ordered AlAs0.5P0.5 (space group P3m1, no. 156) / MACE-MPA-0 (machine-learned potential) / formation energy: -0.5 eV atom⁻¹
BiSb3Se6, free-standing 2D crystal / HSE06 / electron affinity χ: 4.8 eV
CdI2 (cadmium iodide) (space group R3m, no. 160), free-standing 2D crystal, 1 monolayer / PBE+D3(BJ) / formation energy: -0.8 eV atom⁻¹
HfNbC2 (space group P3m1), P substituting for C, 1 in 18 / r2SCAN / substitutional energy: 0.5 eV
ordered InAl0.5Ga0.5O3 (space group R3, no. 146), neutral Ga_In (site 2 of 2), 40-atom supercell, elemental reference states / PBE (remark: doubtful: it includes the strain energy of another functional's geometry) / ΔEf: -0.8 eV
CNbTa (space group P3m1, no. 156), (11-20) surface, 4.7 Å slab / r2SCAN (remark: doubtful: it includes the strain energy of another functional's geometry) / γ_surf: 3.3 J m⁻²
Cs2SiF6 (cesium hexafluorosilicate) (space group Fm-3m, no. 225), (110) surface, 6.3 Å slab / PBE / ionization energy: 7.5 eV
ordered Sn0.5Si0.5O2 (space group Pmn21, no. 31) / PBEsol / atomic volume: 10 Å³/atom
AsGa3P2 (space group I-4m2, no. 119), neutral V_Ga (next to 2 As and 2 P), 30-atom supercell, elemental reference states / r2SCAN (remark: doubtful: it includes the strain energy of another functional's geometry) / ΔEf: 4.2 eV
ordered TaSe1.5S0.5 (space group P3m1, no. 156) / LDA / electronic density of states near the Fermi level (within about 0.4 eV): 0.475 states/eV per atom
2H-lead iodide, free-standing 2D crystal, 2 monolayers / PBE+D3(BJ) / reciprocal of the direction-averaged inverse hole effective mass: 2.145 m_0
C4NbTa2W (space group P3m1, no. 156), Bi_Ta (site 2 of 2), site fraction 1/8 / PBEsol / electronic density of states near the Fermi level (within about 0.4 eV): 0.273 states/eV per atom
Zr6CN5 (space group P-3m1), neutral N vacancy (site 2 of 3), 36-atom cell, from the pure elements / r2SCAN / ΔEf: 3.7 eV
ordered LiCl0.75Br0.25 (space group Cmmm, no. 65), neutral V_Br, 32-atom simulation cell / PBE / average displacement of first-nearest-neighbor atoms away from the defect site: -0.110 Å / maximum displacement of a host atom from its unrelaxed position: 0.142 Å
Be2CdZnSe4 (space group Cm) / PET-OMat-S (machine-learned potential) / polycrystalline shear modulus in the Voigt-Reuss-Hill approximation: 31.74 GPa / Young's modulus E in the Hill approximation: 80.85 GPa / maximum phonon frequency at Γ (simulation cell): 501.7 cm-1
CNTaW (space group Pmm2, no. 25) / PBE / electronic density of states near the Fermi level (within about 0.4 eV): 0.094 states/eV per atom
zinc blende cadmium selenide (space group F-43m, no. 216) / Stillinger-Weber (force field) / polycrystalline shear modulus in the Voigt-Reuss-Hill approximation: 31.25 GPa / Young's modulus E in the Hill approximation: 78.48 GPa / elastic tensor component C11: 87.51 GPa / elastic tensor component C12: 36.54 GPa / elastic tensor component C44: 35.82 GPa / νH: 0.256; vs experiment: CdSe (F-43m): Young's modulus 53 GPa (film, on GaSb (211)B substrate, nanoindentation); CdSe (P63mc): shear modulus 15.3 GPa, Poisson's ratio 0.37
CdI2-type ferrous chloride, free-standing 2D crystal, 2 monolayers / LDA (VWN) / electronic density of states near the Fermi level (within about 0.2 eV): 0.829 states/eV per atom / spin polarisation near the Fermi level: -100 % / largest single-site spin moment (m_max): 3.493 μB
O8P2ScY (space group I-4m2, no. 119) / PBE / electron effective mass m*: 3.23 m_0
orthorhombic MgGeN2 (space group Pna21), (100) surface, 5.5 Å film / HSE06@PBE / calculated Eg: 2.7 eV; vs experiment: MgGeN2 (Pna21): band gap 4.28 eV (film, optical transmittance)
PdAs2 (space group Pa-3), (001) surface, 11.9 Å film / PET-OMat-S (machine-learned potential) / γ_surf: 0.7 J m⁻²
sperrylite (platinum diarsenide) / PBE / lattice parameter a: 6.058 Å; vs experiment: a = 5.96 Å (C2)
InGaAlAs3 (space group P3m1), (11-20) surface, 6.2 Å film / LDA / ionization energy: 5.3 eV
In3O6Sc (space group R3, no. 146), neutral V_In (site 1 of 3), 30-atom simulation cell / LDA / total spin magnetic moment of the cell: 3 μB / largest single-site spin moment (m_max): 0.589 μB
MgPb4SSe5Sn (space group Pm, no. 6) / PET-OMAD-S (machine-learned potential) / formation energy: -0.6 eV atom⁻¹
GeMoSi (space group I4mm, no. 107), (100) surface, 4.9 Å slab / PBEsol / mean nearest-neighbour (NN) spacing: 2.583 Å / slab thickness between the outermost nuclei: 3.308 Å / smallest interatomic separation: 2.559 Å
SbBr3 (antimony tribromide) (space group C2/m, no. 12) / PET-OMat-S+D3(BJ) (machine-learned potential) / atomic volume: 34 Å³/atom; vs experiment: SbBr3 (P212121): volume 34.39 Å³/atom (diffraction)
GaHf2 (space group I4/mcm, no. 140), (101) surface, 8.3 Å slab / PBE / electronic density of states near the Fermi level (within about 0.2 eV): 0.972 states/eV per atom
magnesium aluminate spinel / SevenNet-0 (machine-learned potential) / maximum phonon frequency at Γ (simulation cell): 725.6 cm-1
ordered Ta0.5Nb0.5Al3 (space group Cmmm, no. 65), neutral V_Al (site 1 of 3), biaxially strained by -0.75% in the (010) plane (tetragonal {001}), cell of 32 atoms, relative to the elemental phases / r2SCAN+SOC (remark: doubtful: it includes the strain energy of another functional's geometry) / ΔEf: 2.3 eV
InGa5Al2P8 (space group I-4) / PBE / reciprocal of the direction-averaged inverse hole effective mass: 0.233 m_0 / excess enthalpy over a mechanical mixture of I-42m In3AlP4 and I-42m Ga3AlP4: 7.480 meV/atom
ordered Si0.5Ge0.5 (space group P-3m1, no. 164), B_Si (next to 4 Si), 1-in-16 doping, with -1.2% equibiaxial strain parallel to (0001) / PBEsol / lattice parameter a: 3.869 Å / unit cell dimension c: 12.84 Å / mean dopant–neighbour distance over the 4 closest atoms: 2.107 Å / ΔV_atom/V_atom: -0.983 %